Compound, Symmetry, System, Method, Remark, Result, experiment
chalcopyrite AgFeSe2, "I-42d, tetragonal", -, hybrid DFT (HSE06), -, lowest zone-centre optic mode frequency (negative when imaginary) 32.53 1/cm, -
Al2Au2CaSr, "P-3m1, trigonal", same cell size and shape as SrCaAu2Ga2, r2SCAN+D3(BJ)-ATM+SOC, -, DOS near EF (about ±0.2 eV) 0.571 states/eV per atom, -
Pt3Al, P-6m2, -, hybrid DFT (HSE06), doubtful, average electron speed at the Fermi level 8.915 10⁵ m/s, -
magnesium sulphide, "F-43m, cubic", -, OFR2, -, enthalpy of formation -1.51 eV atom⁻¹, MgS (Fm-3m): formation enthalpy -346 kJ/mol (298.15 K)
Mo3NbV2, "C2/m, monoclinic", -, DFT (LDA), -, theoretical band-gap energy 0.00 eV, -
CaIrO3-type magnesium metagermanate, -, "(100) biaxial strain, ε = +1%", HSE06+BSE, -, refractive index at λ = 589 nm from the Bethe–Salpeter equation 1.992, "unstrained MgGeO3 (phase not stated): refractive index 1.741 (at 589 nm, least principal value)"
AgIrS2, "R-3m, rhombohedral", -, DFT (PBEsol), -, mean atomic volume 16.9 Å^3/atom, -
As4Li4MgZn3, "P-43m, cubic", -, SCAN, -, theoretical band-gap energy 1.32 eV, -
tetragonal silicon disulfide, -, -, DFT (r2SCAN), -, lattice constant a 5.545 Å; cell length c 8.695 Å; mass density 2.290 g/cm^3; ⟨dNN⟩ 2.136 Å; mean interatomic distance between sulfur and its 2 nearest neighbouring atoms 2.136 Å, "a = 5.42, c = 8.718 Å (diffraction); SiS2 (Ibam): density 2020 kg/m³, or 2.02 g/cm³ (298 K)"
BeCdTe4Zn2, "P-42m, tetragonal", -, hybrid DFT (HSE06), -, mean atomic volume 28.6 Å^3/atom, -
AsGaIn3PSb2, "Cm, monoclinic", "(001) plane strained biaxially by -1.5%, remaining dimensions unchanged", hybrid DFT (HSE06), -, theoretical minimum direct band gap 0.186 eV, -
CdIn3Sr2, "Cm, monoclinic", -, DFT (PBEsol), -, mean atomic volume 28.4 Å^3/atom, -